Computed values

Formula, Space group, Case, Functional, Remark, Result, experiment
Ga3InP2As2, "Pm, #6", -, PET-OMAD-S (machine-learned potential), -, shear modulus (Hill average) 36.18 GPa; Young's modulus (Hill average) 92.23 GPa; energy of mixing from In2PAs and Ga2PAs in the Pmn21 structure 11.16 meV/atom; Poisson's ratio (Hill average) 0.274; Vickers hardness (empirical estimate) 5.464 GPa; longitudinal speed of sound in a polycrystal 4.872 km/s, -
Sc2Te3 (scandium(III) telluride), "R-3m, #166", -, DFT-HSE06, -, calculated smallest direct gap 1.786 eV, -
ZrHf3O4S2Te2, "P1, #1", -, MACE-MPA-0 (machine-learned potential), -, bulk modulus 113 GPa, -
GeSi3C3Sn, P3m1, "(11-20) surface, 5.0 Å film", DFT-PBE, doubtful, density of states within about 0.2 eV of the Fermi level 0.271 states/eV per atom, -
SbSeI (antimony selenoiodide), "Pnma, #62", -, PET-OMat-S+D3(BJ) (machine-learned potential), -, volume 30.7 Å³ per atom, volume 31.15 Å³/atom (diffraction)
B2NAs (010) surface, "C2/m, #12", 3.9 Å thick film, DFT-PBE, -, work function 4.84 eV, -
β-sodium thioantimonate (001) surface, -, 10.7 Å thick film, SevenNet-l3i5+D3(BJ) (machine-learned potential), -, surface energy 0.42 J/m², -
Sb4Se3Te3, C2/m, -, SevenNet-0 (machine-learned potential), -, lowest optical phonon at the zone centre (negative if imaginary) -40.73 cm⁻¹, -